formula & space group & case & observed & functional & remark & result \\
\hline
Ti3Ta3Al2C4 & P-3m1 & +1.2% biaxial strain in the (0001) plane & - & GGA-PBE & - & unit-cell parameter a 3.134 Å; cell length c 18.80 Å; ρ_calc 8.190 g/cc; mean distance to the closest neighbouring atom 2.280 Å; minimum distance from Ta to its nearest neighbors 2.186 Å; distance from Ta to its farthest first-shell neighbor 2.239 Å \\
4H-ZnS & #186 & +2.4% biaxial strain parallel to (0001) & unstrained ZnS (4-layer polytype, P63mc): volume = 19.81 Å³/atom (diffraction) & GGA-PBEsol & - & mean atomic volume 19.8 Å³/atom \\
Ge4N4OS & Cm & - & - & GGA-PBEsol & - & theoretical direct band gap 2.811 eV \\
Fe3Rh & Fm-3m & on the lattice of Fe3Al & - & GGA-PBEsol & - & mean distance to the closest neighbouring atom 2.452 Å; Rh-site bond length averaged over the 8 nearest neighbours 2.452 Å \\
B2 AlNi & #221 & under 1.5 GPa pressure & - & DFT-LDA & - & density of states within about 0.2 eV of the Fermi energy 0.393 states/eV per atom; average v_F 7.270 10⁵ m/s \\
Mo3WS8 & #25 & -2% biaxial strain parallel to (010) & - & GFN1-xTB (tight binding) & doubtful: it relaxed to a cell whose proportions differ from the given one's by over 8% & hole conductivity effective mass (directional harmonic mean) 1.045 m_e; strain energy 9.104 meV atom⁻¹; mean in-plane stress (negative in compression) -4.280 GPa \\
PbZrO3 & Amm2 & - & volume = 14.36 Å³/atom (diffraction) & GGA-PBEsol & - & mean atomic volume 14.5 Å³/atom \\
Bi2Pd2Ba & #123 & - & - & MS2 & doubtful: it includes the strain energy of another functional's geometry & formation energy -0.53 eV atom⁻¹ \\
Ta3As5 & Pmmm & at 4 GPa & - & GGA-PBEsol & - & density of states within about 0.2 eV of the Fermi energy 0.537 states/eV per atom \\
GeSb2Se4 & I-4m2 & - & - & rev-vdW-DF2 & - & unit-cell parameter a 5.714 Å; cell length c 11.25 Å; ρ_calc 5.714 g/cc; mean distance to the closest neighbouring atom 2.822 Å; minimum pair distance r_min around Ge sites 2.780 Å \\
BiSb5Se3Te6 & - & 2D form, uniaxial ε = -0.75% along the shortest lattice translation & - & GGA-PBEsol & - & resulting in-plane strain in the transverse direction 0.174 % \\
wurtzite CdS & - & - & electron mass = 0.2 m_e (300 K) & GGA-PBEsol & - & conduction-band effective mass 0.12 m_e \\
Ga3Al3As2Sb4 & Cm & -1.6% biaxial strain in the (100) plane & - & PET-OMat-S (machine-learned potential) & - & mean atomic volume 27.2 Å³/atom \\
Zn5MgS6 & #8 & - & - & r²SCAN & - & formation energy -1.10 eV atom⁻¹ \\
B6N5Sb & #38 & - & - & PBE+D3(BJ) & - & ρ_calc 3.412 g/cc; mean distance to the closest neighbouring atom 1.509 Å; unit-cell parameter a 6.469 Å; lattice parameter b 2.641 Å; cell length c 14.62 Å; Sb-site bond length averaged over the 3 nearest neighbours 1.976 Å \\
WAs2 & #12 & at the lattice parameters of NbAs2 & - & GGA-PBE & - & mean distance to the closest neighbouring atom 2.629 Å; W-site bond length averaged over the 11 nearest neighbours 2.865 Å \\
InBNP & #156 & under 5 GPa pressure & - & PET-OMAD-S+D3(BJ) (machine-learned potential) & - & mean atomic volume 13.0 Å³/atom \\
CsCl-type MoTa & - & - & - & GGA-PBE & - & formation energy -0.19 eV atom⁻¹ \\
HT-clinoenstatite MgSiO3 & - & -1.5% biaxial strain parallel to (001) & unstrained MgSiO3 (enstatite, Pbca): band gap = 8.8 eV (300 K, normal-incidence specular reflectance) & PBE0 & - & theoretical bandgap 7.42 eV \\
WS2 & #194 & -0.75% axial strain in the [1-100] direction & unstrained WS2 (hexagonal, P63/mmc): a = 3.155, c = 12.35 Å; unstrained WS2 (tungstenite, P63/mmc): density = 7.7325 g/cm³ (X-ray) & PBE+D3(BJ) & - & unit-cell parameter a 3.137 Å; cell length c 12.14 Å; ρ_calc 7.921 g/cc; mean distance to the closest neighbouring atom 2.402 Å; minimum distance from W to its nearest neighbors 2.402 Å; distance from W to its farthest first-shell neighbor 2.407 Å \\
Ni3PdGe4 & #11 & - & - & WC & - & theoretical bandgap 0.00 eV \\
NbTaLi2O6 & #38 & -1.5% biaxial strain parallel to (100) & - & GGA-PBEsol & - & unit-cell parameter a 5.673 Å; lattice parameter b 6.464 Å; cell length c 7.426 Å; ρ_calc 4.680 g/cc; mean distance to the closest neighbouring atom 1.892 Å; minimum distance from Nb to its nearest neighbors 1.770 Å \\
AlNiPtCo & #47 & - & - & PET-OMat-S (machine-learned potential) & - & lowest q = 0 optical phonon frequency ν_opt (minus sign if imaginary) 119.5 1/cm \\
Mo3NbS4Se4 & #156 & - & - & PBE+D2 & - & density of states within about 0.4 eV of the Fermi energy 0.213 states/eV per atom \\